First-principles data

According to rigid-ion Morse (force field), ordered Ba₀.₅Ca₀.₅SnO₃ (space group P4/mmm) has a lowest zone-center optical phonon frequency (negative if imaginary) of -63.53 cm-1. According to DFT (PBE), vacancy-ordered double perovskite rubidium hexabromoplatinate (space group Fm3̄m) (lattice parameters set to Rb₂SeBr₆ values) has a mean distance to the closest neighbouring atom of 2.804 Å and a Pt-site bond length averaged over the 6 nearest neighbours of 2.506 Å. At the DFT (PBE) level, CoMnPt (space group I4mm) shows a magnetic moment of 0.00 μB/atom. At the DFT-LDA level, a free-standing 2D crystal of MoReS₆W (in-plane uniaxial ε = +2.4%, ⊥ shortest lattice translation) shows a work function φ of 4.61 eV. At the HSE06@PBE level, ordered Hf₀.₂₅Zr₀.₇₅O₂ (space group P4̄m2) (uniaxial strain ∥ [110]: +2.4%, transverse dimensions constant) shows a calculated electronic band gap of 5.93 eV. According to revPBE, CsCl-type FeV has a calculated electronic band gap of 0.00 eV. According to PET-MAD-S 1.6 (machine-learned potential), 413 MAX phase AlN₃Ti₄ (uniaxial strain ∥ [112̄0]: +2.4%, transverse dimensions constant) has an energy relative to the unstrained structure of 6.966 meV/atom and a uniaxial tensile stress (negative in compression) of 8.117 GPa. At the DFT-LDA level, ordered Hf₀.₇₅Zr₀.₂₅O₂ (space group P4̄2m) (uniaxially strained by -1% along [001]) shows a mean atomic volume of 10.5 Å³ per atom. According to DFT (PBE), AlGa₂Sb₃ (space group P3m1) (+1.6% isotropic strain within the (0001) plane) has a lattice strain perpendicular to the (0001) planes of -0.470 %. At the CHGNet 0.3.0 (machine-learned potential) level, orthorhombic nickel monosilicide (space group Pnma) (uniaxially strained by +2.4% along [001]) (remark: doubtful: it relaxed to a cell whose proportions differ from the given one's by over 8%) shows an energy relative to the unstrained structure of 1.291 meV/atom and a uniaxial tensile stress (negative in compression) of 0.899 GPa. According to PET-OMat-S (machine-learned potential), ordered In₀.₇₅Ga₀.₂₅N (space group Cm) (remark: without LO-TO splitting) has a top zone-centre optical mode of 589 cm-1. According to MS2, BaO₆PbTi₂ (space group I4mm) (remark: doubtful: it includes the strain energy of another functional's geometry) has an E_f of -2.88 eV per atom. At the DFT (PBE) level, cubic perovskite lanthanum gallate shows a mean atomic volume of 12.1 Å³ per atom. In the lab, LaGaO3 (Pnma) shows a volume of 11.78 Å³/atom (diffraction). At the r2SCAN meta-GGA level, CNNbW (space group P3m1) (+1.5% isotropic strain within the (0001) plane) shows a D(E) averaged from about 0.2 eV below to about 0.2 eV above E_F of 0.123 states/eV per atom. According to r2SCAN meta-GGA, NiAs-type chromium monotelluride (uniaxially strained by -1% along [112̄0]) has a mean atomic volume of 23.7 Å³ per atom. In the lab, unstrained CrTe (P63/mmc) shows a volume of 21.31 Å³/atom (diffraction). According to DFT-LDA, HfTi2VO8 (space group Imm2) has a magnetic moment of 0.08 μB/atom. According to MACE-MPA-0 (machine-learned potential), GeNiPdSi (space group Pmn2₁) (-2% isotropic strain within the (001) plane) has an energy relative to the unstrained structure of 7.081 meV/atom and an average in-plane stress (tensile positive) of -4.079 GPa. At the AM05+U level, Al₂MnTe₄ (space group Fmm2) (-2.4% isotropic strain within the (001) plane) shows a magnetic moment of 0.00 μB/atom. According to DFT (PBEsol), Ta2WC3 (space group C2/m) (+2.4% uniaxial strain along [010]) has a lattice parameter along the a axis of 13.54 Å, a b-axis length of 3.195 Å, a c-axis length of 6.158 Å, a mass per unit volume of 14.89 g/cm³, a mean distance to the closest neighbouring atom of 2.191 Å and a shortest center-to-vertex distance in the Ta coordination polyhedron of 2.190 Å. At the DFT (PBEsol) level, Au₄C₃ (space group R3̄m) (at 2.5 GPa) shows a D(E) averaged from about 0.2 eV below to about 0.2 eV above E_F of 0.421 states/eV per atom. According to DFT-LDA, ordered Ga₀.₆Al₀.₄Sb (space group R3m) (uniaxially strained by +3% along [11̄00]) has a mean atomic volume of 28.5 Å³ per atom. According to PET-OMat-S (machine-learned potential), Si₄TaTi₃ (space group Pmmm) (uniaxially strained by +1.5% along [100]) has a mean atomic volume of 15.1 Å³ per atom. According to DFT (PBEsol), calcite-type nickel(II) carbonate (remark: not the ground state) has a magnetic moment of 0.40 μB/atom. According to PET-OMAD-S (machine-learned potential), HfZrV2Si2Ge2 (space group Pmm2) (-1.5% uniaxial strain along [001]) has an energy relative to the unstrained structure of 1.178 meV/atom and a uniaxial tensile stress (negative in compression) of -1.662 GPa.